Calculated properties

r²SCAN run on γ-elemental gallium finished: volume = 18 Å³ per atom; vs measured: volume 18.63 Å³/atom (220 K, diffraction)
r²SCAN run on Ru3ThB2 (space group P6/mmm, No. 191) finished: volume = 14 Å³ per atom; vs measured: volume 13.54 Å³/atom (diffraction)
r²SCAN+rVV10 run on olivine-type SnMg2S4 finished: volume = 22 Å³ per atom
r²SCAN+rVV10 run on LaAsP (space group P21/c, No. 14) finished: volume = 24 Å³ per atom